First-principles data

Calculations on MoSSe (No. 164) with GFN1-xTB (tight binding) (remark: doubtful: it relaxed to a cell whose proportions differ from the given one's by over 8%) yield a c33 of 72.20 GPa, a c44 of 6.62 GPa and a Poisson's ratio (Voigt–Reuss–Hill average) of 0.294.
In the lab, GaP (F-43m) shows a longitudinal speed of sound of 6.32 km/s (298 K) and a transverse speed of sound of 3.75 km/s. In the lab, GaP (sphalerite, F-43m) shows a Vickers hardness of 940 kgf/mm² (50 g load, square pyramid). In the lab, GaP (zincblende, F-43m) shows a Poisson's ratio of 0.307. With vdW-DF-C09, we obtain for wurtzite gallium monophosphide a c33 of 173.2 GPa, a c44 of 39.18 GPa, a Poisson's ratio (Voigt–Reuss–Hill average) of 0.242, an empirically estimated Vickers hardness of 7.415 GPa, an isotropic aggregate V_P of 5.975 km/s and a transverse sound velocity v_t of the polycrystalline aggregate of 3.486 km/s.
With PBE, we obtain for WSe3 (tungsten triselenide) (No. 191) a c33 of 148.2 GPa, a c44 of 13.34 GPa, a Poisson's ratio (Voigt–Reuss–Hill average) of 0.281, an isotropic aggregate V_P of 4.250 km/s, a transverse sound velocity v_t of the polycrystalline aggregate of 2.347 km/s and a Debye temperature from elastic wave velocities of 243.2 K.
With rVV10, we obtain for RuNbS4 (No. 187) a c33 of 68.84 GPa and a c44 of 7.43 GPa.
With PBE, we obtain for Ti2Ni2AlP (No. 160) a c33 of 264.4 GPa and a c44 of 76.01 GPa.
Experimentally, WO3 (phase not stated) has a Debye temperature of 380 K (1 to 55 K, calorimetric, heat capacity). With PBE, we obtain for WO3 (P4/nmm) a c33 of 164.8 GPa, a c44 of 56.74 GPa, a Poisson's ratio (Voigt–Reuss–Hill average) of 0.256, an isotropic aggregate V_P of 6.421 km/s, a transverse sound velocity v_t of the polycrystalline aggregate of 3.679 km/s and a Debye temperature from elastic wave velocities of 500.9 K.
With PBEsol, we obtain for MgZr2P3Cl (P4/mmm) a c33 of 221.3 GPa, a c44 of 29.90 GPa, a Poisson's ratio (Voigt–Reuss–Hill average) of 0.275, an isotropic aggregate V_P of 6.402 km/s, a transverse sound velocity v_t of the polycrystalline aggregate of 3.569 km/s and a Debye temperature from elastic wave velocities of 435.8 K.
With PBE, we obtain for Zn3STe2 (No. 119) a c33 of 69.09 GPa, a c44 of 32.27 GPa, a Poisson's ratio (Voigt–Reuss–Hill average) of 0.289, an isotropic aggregate V_P of 4.031 km/s, a transverse sound velocity v_t of the polycrystalline aggregate of 2.196 km/s and a Debye temperature from elastic wave velocities of 245.6 K.
With GFN1-xTB (tight binding), we obtain for SnGe9 (No. 160) a c33 of 119.7 GPa, a c44 of 27.84 GPa, a Poisson's ratio (Voigt–Reuss–Hill average) of 0.311, an empirically estimated Vickers hardness of 4.392 GPa, an isotropic aggregate V_P of 4.555 km/s and a transverse sound velocity v_t of the polycrystalline aggregate of 2.385 km/s.
With PBEsol, we obtain for Na2BiNbO6 (R3) a c33 of 181.5 GPa, a c44 of 66.51 GPa, a Poisson's ratio (Voigt–Reuss–Hill average) of 0.274, an isotropic aggregate V_P of 6.037 km/s, a transverse sound velocity v_t of the polycrystalline aggregate of 3.367 km/s and a Debye temperature from elastic wave velocities of 481.1 K.
When Al0.5Ga0.5Sb (alloy, F-43m) is measured, the Knoop hardness is 335 kgf/mm², or 3.29 GPa (polycrystal). Calculations on GaAlSb2 (P-4m2) with PBEsol yield a c33 of 80.46 GPa, a c44 of 37.87 GPa, a Poisson's ratio (Voigt–Reuss–Hill average) of 0.262, an empirically estimated Vickers hardness of 4.538 GPa, an isotropic aggregate V_P of 4.370 km/s and a transverse sound velocity v_t of the polycrystalline aggregate of 2.482 km/s.
With PBE, we obtain for Ba2ZrPbO6 (No. 123) a c33 of 233.5 GPa and a c44 of 69.93 GPa.
Experiment gives KMgBi (P4/nmm) a Debye temperature of 212 K (single crystal, calorimetric, T^3 term of heat capacity). Calculations on KMgBi (No. 129) with PBEsol yield a c33 of 33.53 GPa, a c44 of 9.98 GPa, a Poisson's ratio (Voigt–Reuss–Hill average) of 0.243, an isotropic aggregate V_P of 2.955 km/s, a transverse sound velocity v_t of the polycrystalline aggregate of 1.722 km/s and a Debye temperature from elastic wave velocities of 177.5 K.
With PBE, we obtain for ilmenite-type potassium metaantimonate a c33 of 75.65 GPa, a c44 of 20.43 GPa, a Poisson's ratio (Voigt–Reuss–Hill average) of 0.285, an isotropic aggregate V_P of 4.925 km/s, a transverse sound velocity v_t of the polycrystalline aggregate of 2.699 km/s and a Debye temperature from elastic wave velocities of 354.7 K.
Calculations on ScNbN2Br2 (P-6m2) with rev-vdW-DF2 yield a c33 of 41.87 GPa and a c44 of 14.54 GPa.
Calculations on SrAs2O6 (No. 162) with r2SCAN yield a c33 of 159.5 GPa, a c44 of 50.80 GPa, a Poisson's ratio (Voigt–Reuss–Hill average) of 0.277, an isotropic aggregate V_P of 6.640 km/s, a transverse sound velocity v_t of the polycrystalline aggregate of 3.687 km/s and a Debye temperature from elastic wave velocities of 526.6 K.
When Te (P3121) is measured, the C33 is 71 GPa (single crystal), the C44 is 30.94 GPa (trigonal, single crystal, 298 K), the Poisson's ratio is 0.33 (hexagonal), the longitudinal speed of sound is 2610 m/s (hexagonal, 293 K), the transverse speed of sound is 1.41 km/s (polycrystal, 98% dense, ultrasonic pulse-echo) and the Debye temperature is 153 K (low temperature limit). With PBE, we obtain for trigonal tellurium (No. 152) a c33 of 64.34 GPa, a c44 of 29.62 GPa, a Poisson's ratio (Voigt–Reuss–Hill average) of 0.210, an isotropic aggregate V_P of 2.583 km/s, a transverse sound velocity v_t of the polycrystalline aggregate of 1.565 km/s and a Debye temperature from elastic wave velocities of 157.7 K.
With r2SCAN, we obtain for WN2 (P63/mmc) a c33 of 1047 GPa, a c44 of 239.3 GPa, a Poisson's ratio (Voigt–Reuss–Hill average) of 0.242, an isotropic aggregate V_P of 7.579 km/s, a transverse sound velocity v_t of the polycrystalline aggregate of 4.419 km/s and a Debye temperature from elastic wave velocities of 688.9 K.
Calculations on GaIn2N3 (No. 164) (with the lattice vectors of AlIn2N3) with PBE yield a c33 of 403.1 GPa, a c44 of 106.3 GPa, a Poisson's ratio (Voigt–Reuss–Hill average) of 0.282, an isotropic aggregate V_P of 6.478 km/s, a transverse sound velocity v_t of the polycrystalline aggregate of 3.569 km/s and a Debye temperature from elastic wave velocities of 524.8 K.
Calculations on CSi5 (P3m1) with r2SCAN yield a c33 of 284.5 GPa, a c44 of 71.04 GPa, a Poisson's ratio (Voigt–Reuss–Hill average) of 0.225, an empirically estimated Vickers hardness of 11.07 GPa, an isotropic aggregate V_P of 9.056 km/s and a transverse sound velocity v_t of the polycrystalline aggregate of 5.393 km/s.
Calculations on Ta4NbC5 (No. 187) (with the lattice vectors of Ta4NbN5) with r2SCAN yield a c33 of 853.0 GPa, a c44 of 94.72 GPa, a Poisson's ratio (Voigt–Reuss–Hill average) of 0.318, an isotropic aggregate V_P of 6.621 km/s, a transverse sound velocity v_t of the polycrystalline aggregate of 3.421 km/s and a Debye temperature from elastic wave velocities of 516.0 K.
With PBEsol, we obtain for GaAlN2 (No. 156) a c33 of 382.6 GPa, a c44 of 97.52 GPa, a Poisson's ratio (Voigt–Reuss–Hill average) of 0.259, an empirically estimated Vickers hardness of 17.05 GPa, an isotropic aggregate V_P of 8.551 km/s and a transverse sound velocity v_t of the polycrystalline aggregate of 4.880 km/s.
Calculations on WSSe (No. 164) with PBE+D3(BJ) yield a c33 of 66.75 GPa, a c44 of 21.65 GPa and a Poisson's ratio (Voigt–Reuss–Hill average) of 0.197.
As measured, AlP (zincblende, F-43m) has a Knoop hardness of 500 kgf/mm². Calculations on wurtzite AlP (P63mc) with PBE yield a c33 of 168.8 GPa, a c44 of 37.63 GPa, a Poisson's ratio (Voigt–Reuss–Hill average) of 0.266, an empirically estimated Vickers hardness of 6.898 GPa, an isotropic aggregate V_P of 7.884 km/s and a transverse sound velocity v_t of the polycrystalline aggregate of 4.451 km/s.
With PBE, we obtain for Na2Zn (No. 140) a c33 of 23.87 GPa and a c44 of 8.74 GPa.
With PBE+D3(BJ), we obtain for Ga4Se3S (P3m1) a c33 of 37.73 GPa and a c44 of 9.13 GPa.
Calculations on Zn2SSe (P3m1) with PBEsol yield a c33 of 135.9 GPa, a c44 of 25.49 GPa, a Poisson's ratio (Voigt–Reuss–Hill average) of 0.311, an isotropic aggregate V_P of 4.810 km/s, a transverse sound velocity v_t of the polycrystalline aggregate of 2.519 km/s and a Debye temperature from elastic wave velocities of 305.0 K.
With r2SCAN, we obtain for TlAlPAs (No. 156) (with the lattice vectors of InAlPAs) a c33 of 152.7 GPa, a c44 of 26.69 GPa, a Poisson's ratio (Voigt–Reuss–Hill average) of 0.305, an isotropic aggregate V_P of 4.541 km/s, a transverse sound velocity v_t of the polycrystalline aggregate of 2.407 km/s and a Debye temperature from elastic wave velocities of 276.9 K.
Calculations on GaBP2 (P-4m2) with AM05 yield a c33 of 224.8 GPa, a c44 of 100.6 GPa, a Poisson's ratio (Voigt–Reuss–Hill average) of 0.206, an empirically estimated Vickers hardness of 12.74 GPa, an isotropic aggregate V_P of 7.776 km/s and a transverse sound velocity v_t of the polycrystalline aggregate of 4.733 km/s.
Calculations on ScInN2 (No. 156) with PBEsol yield a c33 of 157.7 GPa, a c44 of 48.68 GPa, a Poisson's ratio (Voigt–Reuss–Hill average) of 0.348, an isotropic aggregate V_P of 6.187 km/s, a transverse sound velocity v_t of the polycrystalline aggregate of 2.986 km/s and a Debye temperature from elastic wave velocities of 407.2 K.
With PBEsol, we obtain for MgO (magnesium monoxide) (No. 136) a c33 of 208.2 GPa and a c44 of 44.57 GPa.
Experimentally, SiC (R3m) has a longitudinal speed of sound of 13270 m/s (21R, 300 K). Experimentally, SiC (phase not stated) has a Knoop hardness of 2500 kgf/mm² (100 g load, average) and a transverse speed of sound of 7.3 km/s. Experimentally, SiC (α, P63mc) has a Poisson's ratio of 0.16 (ceramic, 1% voids, 3.177 g/cm3). With PBE, we obtain for 21R-SiC (R3m) a c33 of 531.9 GPa, a c44 of 160.5 GPa, a Poisson's ratio (Voigt–Reuss–Hill average) of 0.162, an empirically estimated Vickers hardness of 28.04 GPa, an isotropic aggregate V_P of 12.05 km/s and a transverse sound velocity v_t of the polycrystalline aggregate of 7.653 km/s.